Task: estimate the PET-MAD-S 1.6 (machine-learned potential) result for AgGa3AsPSe2 (Pmm2) (3 + 3 superlattice).
Answer: volume per atom 23 Å^3/atom

Q: What does optB88-vdW give for RhCaO (P4_2/mmc) (remark: doubtful: it includes the strain energy of another functional's geometry)?
A: The formation energy per atom is -1.5 eV atom⁻¹.

Q: What does PBEsol give for alpha-MnSe (remark: not the ground state)?
A: The volume per atom is 18 Å^3/atom.
When it is measured, the volume is 20.66 Å³/atom (diffraction).

Task: estimate the AM05 result for LiNaTaNbSe6 (Cm) (1 + 1 superlattice).
Answer: calculated energy gap 0.8 eV

Q: What does PBEsol give for CsRbCd2SbBi (Pmm2) (superlattice with a 1 + 1 repeat)?
A: The volume per atom is 35 Å^3/atom.

Q: What does PBEsol give for Au5Cr (Cmmm)?
A: The volume per atom is 17 Å^3/atom.

Task: estimate the RS-DDH result for delafossite GaCuO2.
Answer: calculated energy gap 2.6 eV
When it is measured, the band gap is 2.55 eV (powder, optical absorption).

Q: What does PBEsol give for Zn4CuCaBaGe3 (Pmm2) (superlattice with a 1 + 1 repeat)?
A: The calculated energy gap is 0.0 eV.

Q: What does BEEF-vdW give for CrMn (Pm-3m) (superlattice with a 1 + 1 repeat)?
A: The density of states N(E) averaged over approximately EF ± 0.4 eV is 1.585 states/eV per atom, the spin polarisation of the electronic states near the Fermi level is 17.89 % and the largest single-site spin moment (m_max) is 0.829 μB.

Task: estimate the r2SCAN result for Pt2Pd2SiGe (P3m1) (superlattice with a 2 + 2 repeat).
Answer: volume per atom 16 Å^3/atom

Q: What does HSE06 give for NiAs-type AlAs?
A: The calculated energy gap is 0.0 eV.
Measurements on AlAs (sphalerite, F-43m) find a band gap of 2.23 eV (298 K).

Q: What does r2SCAN give for PdNi2Ta (Pmmn)?
A: The density of states N(E) averaged over approximately EF ± 0.4 eV is 0.566 states/eV per atom.